Calculated properties

Task: estimate the r²SCAN result for B2 Lu1 Mn2 Tc1 (No. 65).
Answer: volume per atom 13 Å³ per atom

Task: estimate the r²SCAN result for A15 Ta3Ge (Pm-3n).
Answer: volume per atom 17 Å³ per atom

Task: estimate the r2SCAN+rVV10 result for Cl1 I1 In2 O2 (No. 25).
Answer: volume per atom 22 Å³ per atom

Q: What does r2SCAN+rVV10 give for Cu4 Na3 S4 (No. 12)?
A: The volume per atom is 17 Å³ per atom.
Experiment gives Cu4 Na3 S4 (Pbam) a volume of 17.96 Å³/atom (diffraction).

Task: estimate the r2SCAN+rVV10 result for Cl1 Cs3 Ge2 Pt2 (No. 63).
Answer: volume per atom 35 Å³ per atom

Task: estimate the PBEsol result for K1 O6 V1 W1 (No. 9).
Answer: volume per atom 15 Å³ per atom

Q: What does HSE06 give for C2 Ca2 F2 K1 Na1 O6 (No. 164)?
A: The volume per atom is 16 Å³ per atom.

Task: estimate the r2SCAN+rVV10 result for As1 K1 O2 (No. 57).
Answer: volume per atom 17 Å³ per atom
When As1 K1 O2 (Pbcm) is measured, the volume is 18.03 Å³/atom (diffraction).

Q: What does r2SCAN+rVV10 give for SiBr2Cl4 (P1)?
A: The volume per atom is 30 Å³ per atom.

Q: What does r²SCAN give for Er2 In3 O9 Tl1 (No. 185)?
A: The volume per atom is 14 Å³ per atom.

Q: What does r2SCAN+rVV10 give for Zn(IO3)Cl (R3)?
A: The volume per atom is 22 Å³ per atom.

Task: estimate the r²SCAN result for Cs3 Cu1 S4 Ti1 (No. 13).
Answer: volume per atom 35 Å³ per atom